DFT results

compound, space group, system, expt., functional, result
BaMnF4, Cmc21, spins ferromagnetic, "BaMnF4 (Cmc21): a = 4.22 Å (on the paper's own axes), density = 4.634 g/cm³ (X-ray density)", r2SCAN meta-GGA, a-axis length 4.248 angstrom; lattice parameter b 15.03 angstrom; unit-cell edge length c 5.939 angstrom; ρ_calc 4.699 g/cm^3; nearest-neighbor distance averaged over all atoms 2.172 angstrom
Ta1 W1, "Cmmm, no. 65", "ε_[010] = +3%, uniaxial", -, DFT (PBE), a-axis length 3.210 angstrom; lattice parameter b 4.761 angstrom; unit-cell edge length c 4.511 angstrom; ρ_calc 17.57 g/cm^3; nearest-neighbor distance averaged over all atoms 2.768 angstrom; shortest bond length from W to its first coordination sphere 2.768 angstrom
ordered Mg₀.₂Zn₀.₈O, "R3m, no. 160", -, -, DFT (PBE), a-axis length 3.267 angstrom; unit-cell edge length c 39.90 angstrom; ρ_calc 4.941 g/cm^3; nearest-neighbor distance averaged over all atoms 1.996 angstrom
As3 Ga6 P1 Sb2, "P1, no. 1", -, -, DFT (PBEsol), a-axis length 7.066 angstrom; lattice parameter b 7.066 angstrom; unit-cell edge length c 7.068 angstrom; ρ_calc 5.288 g/cm^3; nearest-neighbor distance averaged over all atoms 2.444 angstrom; shortest bond length from As to its first coordination sphere 2.441 angstrom
Cr1 N2 Ti1, "P3m1, no. 156", "ε_[0001] = -1.5%, uniaxial", -, DFT (PBE), a-axis length 3.240 angstrom; unit-cell edge length c 5.034 angstrom; ρ_calc 4.641 g/cm^3; nearest-neighbor distance averaged over all atoms 1.947 angstrom; shortest bond length from Ti to its first coordination sphere 1.973 angstrom; distance from titanium to the furthest atom in its first coordination sphere 1.976 angstrom
Ge1 Ni2, "P6₃/mmc, no. 194", under an applied pressure of 6 GPa, "Ge1 Ni2 (B8_1, P63/mmc) at ambient pressure: a = 3.934, c = 5.056 Å", DFT (PBEsol), a-axis length 3.942 angstrom; unit-cell edge length c 4.955 angstrom; ρ_calc 9.464 g/cm^3; nearest-neighbor distance averaged over all atoms 2.343 angstrom; shortest bond length from Ge to its first coordination sphere 2.276 angstrom; distance from germanium to the furthest atom in its first coordination sphere 2.591 angstrom
ordered GaP₀.₄As₀.₆, "Imm2, no. 44", "ε_[010] = +2%, uniaxial", -, DFT (PBEsol), a-axis length 3.940 angstrom; lattice parameter b 20.08 angstrom; unit-cell edge length c 5.514 angstrom; ρ_calc 4.836 g/cm^3; nearest-neighbor distance averaged over all atoms 2.394 angstrom; shortest bond length from Ga to its first coordination sphere 2.372 angstrom
cubic SrZrO₃, -, under an applied pressure of 7.5 GPa, "SrZrO3 (cubic perovskite, Pm-3m) at ambient pressure: a = 4.154 Å; SrZrO3 (cubic, Pm-3m) at ambient pressure: density = 5.48 g/cm³ (theoretical (X-ray) density)", DFT (PBE), a-axis length 4.113 angstrom; ρ_calc 5.412 g/cm^3; nearest-neighbor distance averaged over all atoms 2.227 angstrom
Ir4ZnAlB4, C2/m, -, -, DFT (PBEsol), a-axis length 12.61 angstrom; lattice parameter b 2.907 angstrom; unit-cell edge length c 6.240 angstrom; ρ_calc 13.55 g/cm^3; nearest-neighbor distance averaged over all atoms 2.234 angstrom; angle between the a and c axes of the conventional cell 104.3 °
ordered PbZr₀.₅Ti₀.₅O₃, "P4mm, no. 99", -, -, DFT (PBE), a-axis length 5.672 angstrom; unit-cell edge length c 4.433 angstrom; ρ_calc 7.560 g/cm^3; nearest-neighbor distance averaged over all atoms 2.047 angstrom
GaAlO3, Cm, -1% biaxial strain in the (001) plane, -, DFT (PBEsol), a-axis length 11.92 angstrom; lattice parameter b 2.954 angstrom; unit-cell edge length c 5.772 angstrom; ρ_calc 4.872 g/cm^3; nearest-neighbor distance averaged over all atoms 1.823 angstrom; shortest bond length from Ga to its first coordination sphere 1.818 angstrom
Re1 Se4 Ti1, "P-6m2, no. 187", under an applied pressure of 2 GPa, -, rev-vdW-DF2, a-axis length 3.393 angstrom; unit-cell edge length c 12.13 angstrom; ρ_calc 7.551 g/cm^3; nearest-neighbor distance averaged over all atoms 2.536 angstrom; average Se-site bond length (3 nearest neighbors) 2.536 angstrom
Si, "Pm-3m, no. 221", -, "Si (diamond, Fd-3m): density = 2.32 g/cm³ (293 K)", DFT (PBEsol), a-axis length 2.515 angstrom; ρ_calc 2.931 g/cm^3; nearest-neighbor distance averaged over all atoms 2.515 angstrom; shortest bond length from Si to its first coordination sphere 2.515 angstrom; distance from silicon to the furthest atom in its first coordination sphere 2.515 angstrom
Ba4 O15 Pb1 Sn5, "P4/mmm, no. 123", (001) plane strained biaxially by -1%, -, DFT (PBE), a-axis length 4.135 angstrom; unit-cell edge length c 21.01 angstrom; ρ_calc 7.350 g/cm^3; nearest-neighbor distance averaged over all atoms 2.245 angstrom; shortest bond length from Sn to its first coordination sphere 2.062 angstrom; distance from tin to the furthest atom in its first coordination sphere 2.111 angstrom
Br3 Cs3 I3 Y1, "R3m, no. 160", under an applied pressure of 1 GPa, -, DFT (PBEsol), a-axis length 8.980 angstrom; unit-cell edge length c 19.82 angstrom; ρ_calc 3.988 g/cm^3; nearest-neighbor distance averaged over all atoms 3.073 angstrom; average Y-site bond length (6 nearest neighbors) 2.843 angstrom
Ca1 P2 Pd2, "I4/mmm, no. 139", (001) plane strained biaxially by +2%, unstrained Ca1 P2 Pd2 (I4/mmm): a = 4.138 Å (powder X-ray diffraction), DFT (PBEsol), a-axis length 4.198 angstrom; unit-cell edge length c 9.442 angstrom; ρ_calc 6.285 g/cm^3; nearest-neighbor distance averaged over all atoms 2.486 angstrom; shortest bond length from P to its first coordination sphere 2.183 angstrom; distance from phosphorus to the furthest atom in its first coordination sphere 2.453 angstrom
Cr1 F7 Tl2 Zn1, "Ima2, no. 46", -, -, PBE+U, a-axis length 10.86 angstrom; lattice parameter b 8.471 angstrom; unit-cell edge length c 7.750 angstrom
La1 Mg7, "P4/mmm, no. 123", (001) plane strained biaxially by +1%, -, DFT (PBEsol), a-axis length 5.019 angstrom; unit-cell edge length c 7.877 angstrom; ρ_calc 2.586 g/cm^3; nearest-neighbor distance averaged over all atoms 3.145 angstrom; shortest bond length from La to its first coordination sphere 3.286 angstrom; distance from lanthanum to the furthest atom in its first coordination sphere 3.549 angstrom
Pb8 Pd1 Zn1, "C222, no. 21", -, -, DFT (PBEsol), a-axis length 6.699 angstrom; lattice parameter b 12.17 angstrom; unit-cell edge length c 6.719 angstrom; ρ_calc 11.09 g/cm^3; nearest-neighbor distance averaged over all atoms 2.886 angstrom; shortest bond length from Pb to its first coordination sphere 2.865 angstrom
W4Mo, Fmmm, -1% biaxial strain in the (100) plane, -, DFT (PBE), a-axis length 3.206 angstrom; lattice parameter b 4.456 angstrom; unit-cell edge length c 22.28 angstrom; ρ_calc 17.35 g/cm^3; nearest-neighbor distance averaged over all atoms 2.741 angstrom; shortest bond length from W to its first coordination sphere 2.738 angstrom
ordered Sc₀.₈In₀.₂N, "I4/mmm, no. 139", "ε_[110] = +2%, uniaxial", -, DFT (PBEsol), a-axis length 3.210 angstrom; unit-cell edge length c 22.55 angstrom; ρ_calc 5.213 g/cm^3; nearest-neighbor distance averaged over all atoms 2.213 angstrom; shortest bond length from Sc to its first coordination sphere 2.188 angstrom; distance from scandium to the furthest atom in its first coordination sphere 2.298 angstrom
F6 Mn1 Ni1 Rb1, "Imma, no. 74", -, -, PBE+U, a-axis length 7.205 angstrom; lattice parameter b 7.718 angstrom; unit-cell edge length c 10.18 angstrom
C1 N1 Nb2, "Imm2, no. 44", (010) plane strained biaxially by +1.5%, -, DFT (PBE), a-axis length 3.051 angstrom; lattice parameter b 5.710 angstrom; unit-cell edge length c 5.289 angstrom; ρ_calc 7.635 g/cm^3; nearest-neighbor distance averaged over all atoms 2.245 angstrom; shortest bond length from C to its first coordination sphere 2.255 angstrom
baddeleyite TiO₂, -, (100) plane strained biaxially by +1%, "unstrained TiO2 (akaogiite, P21/c): density = 4.72 g/cm³", DFT (PBEsol), a-axis length 4.757 angstrom; lattice parameter b 4.915 angstrom; unit-cell edge length c 5.054 angstrom; ρ_calc 4.559 g/cm^3; nearest-neighbor distance averaged over all atoms 1.916 angstrom; shortest bond length from Ti to its first coordination sphere 1.875 angstrom